In5S5Br (Pmn21): theory against experiment

Volume: calculated: r²SCAN+rVV10 24.22 Å³/atom; r2SCAN meta-GGA 24.86 Å³/atom | measured: 23.90 Å³/atom (diffraction)